Simulation summary

| Crystal | Symmetry | System | Theory | Remark | Result | measured |
|---|---|---|---|---|---|---|
| (110)-oriented NbW2Ge2Si4 surface | I4mm, No. 107 | t_film = 6.9 Å | GGA-PBEsol | - | work function 4.34 eV | - |
| Hf2Mo3Ge4 | P21/c | - | r²SCAN | - | density of states within about 0.4 eV of the Fermi level 0.585 states/eV per atom | - |
| Ag3Te | C2/m, No. 12 | Te(i)[0] center, in the tellurium-rich limit, using a cell of 32 atoms | HSE | doubtful: it includes the strain energy of another functional's geometry | defect formation energy 3.57 eV | - |
| Rb3K2CuAsP | R3m | - | WC | - | energy of mixing from Rb3K2CuP2 and Rb3K2CuAs2 in the R-3m structure -0.076 meV/atom | - |
| (11-20)-oriented BeHgZn2S4 surface | R3m, No. 160 | t_film = 3.8 Å | r²SCAN | - | surface energy 0.27 J/m² | - |
| V5GaAl2 | I4/mmm, No. 139 | - | GGA-PBEsol | - | lowest optical phonon at the zone centre (negative if imaginary) 151.9 cm⁻¹ | - |
| CaF2-type NiSi2 | - | Cu(Si) center, site fraction 1/32 | r²SCAN | - | lattice constant a 5.373 Å; mean distance from the doped site to its 4 nearest neighbours 2.456 Å; change in volume per atom -0.351 % | - |
| La4Ag3Au | Pm, No. 6 | - | r²SCAN | - | energy of formation -0.44 eV per atom | - |
| NaMg2AlSe3S | Cm, No. 8 | - | MACE-MPA-0 (machine-learned potential) | - | transverse speed of sound in a polycrystal 2.068 km/s; elastic Debye temperature 233.6 K | - |
| Te2As2S | R-3m, No. 166 | - | MS-PBEl | doubtful: it includes the strain energy of another functional's geometry | energy of formation 0.00 eV per atom | - |
| ZnReF6 | R-3, No. 148 | - | GAM | doubtful: it includes the strain energy of another functional's geometry | energy of formation -2.19 eV per atom | - |
| NpSb | Fm-3m, No. 225 | - | PBEsol+SOC | - | net moment 1.74 μB per atom | - |
| (100)-oriented IrAl3 surface | Pnma, No. 62 | t_film = 10.6 Å | sX-LDA | - | density of states within about 0.2 eV of the Fermi level 0.408 states/eV per atom | - |
| (010)-oriented Ni3Sb2As2 surface | P21/c, No. 14 | t_film = 15.9 Å | DFT-LDA | doubtful: it includes the strain energy of another functional's geometry | surface energy 1.04 J/m² | - |
| (101)-oriented Zr4NiCu surface | P4/mcc, No. 124 | t_film = 4.0 Å | r²SCAN | - | work function 3.55 eV | - |
| Co4Ni3Cu3 | P3m1, No. 156 | - | r²SCAN | - | density of states within about 0.4 eV of the Fermi level 0.808 states/eV per atom; spin polarisation near the Fermi level -63.61 %; largest spin moment on one atom 1.937 μB | - |
| CaGa4O7 | C2/c, No. 15 | - | optB86b-vdW | doubtful: it includes the strain energy of another functional's geometry | energy of formation -2.26 eV per atom | - |
| Cu6Zn5Ge | P2/m, No. 10 | N(i)[0] center, 24-atom host supercell | r2SCAN+SOC | - | density of states within about 0.4 eV of the Fermi level 0.236 states/eV per atom | - |
| BaPdZnAl | R3m, No. 160 | Pd(Zn)[0] center, 32-atom host supercell | HSE | - | density of states within about 0.4 eV of the Fermi level 0.531 states/eV per atom | - |
| Hf5Se6Te4 | - | Br(Te) center (site 3 of 4) in a sheet, site fraction 1/8 | HSE | - | computed widest gap near the Fermi level 0.596 eV; computed gap between filled and empty levels 0.000 eV | - |
| BaCa4Mg | P4/mmm | Sn substituting for Mg, 1 in 4 | r²SCAN | - | density of states within about 0.4 eV of the Fermi level 1.040 states/eV per atom | - |
| YHBrI | P63mc, No. 186 | 2D sheet, number of layers: 4 | DFT-LDA | doubtful | ionization potential 5.61 eV | - |
| Al2B2PAs3 | P1, No. 1 | - | M06-SX | - | computed band gap 1.24 eV | - |
| (10-10)-oriented Ga3N2P surface | P31m, No. 157 | t_film = 15.3 Å | r²SCAN | - | electron affinity 4.42 eV | - |
| InS | R-3m, No. 166 | 2D sheet, number of layers: 2 | r2SCAN+D3(BJ)-ATM+SOC | - | mean electron mass 0.23 electron masses | - |
| ZnTiNb2O8 | P2 | neutral Ti-on-Nb antisite (4-fold site), 24-atom cell | GGA-PBEsol | doubtful: the cell's symmetry or starting geometry may have kept it from a lower structure | largest spin moment on one atom 0.165 μB | - |
| CdSn3Se4 | R-3m, No. 166 | Cd(Sn)[0] center (site 2 of 2), 32-atom supercell, elemental reference states | optB86b-vdW | doubtful: it includes the strain energy of another functional's geometry | defect formation energy 0.13 eV | - |
| SnS | P4/nmm | (100) surface, 10.4 Å film | HISS | - | ionization potential 4.64 eV | SnS (orthorhombic (GeS-type, Pnma)): ionisation energy 4.87 eV ((100) face, XPS secondary cut-off) |
| (110)-oriented Ti5Rh4Pd surface | P4/mmm, No. 123 | t_film = 8.2 Å | DFT-LDA | - | density of states within about 0.2 eV of the Fermi level 0.989 states/eV per atom | - |
| (110)-oriented Fe8Ga surface | I4/mmm, No. 139 | t_film = 6.0 Å | BEEF-vdW | - | density of states within about 0.2 eV of the Fermi level 1.229 states/eV per atom; spin polarisation near the Fermi level -66.46 %; largest spin moment on one atom 2.702 μB | - |
| Cr8Ru | I4/mmm, No. 139 | C(i)[0] center, in the ruthenium-rich limit, using a cell of 27 atoms | LAK | doubtful: it includes the strain energy of another functional's geometry | defect formation energy 2.25 eV | - |
| TaNb7N12 | Pm, No. 6 | - | GAM | doubtful: the cells may differ in a second way, such as a distortion that only some of them made, so their differences needn't come from the stated change | density of states within about 0.4 eV of the Fermi level 0.300 states/eV per atom | - |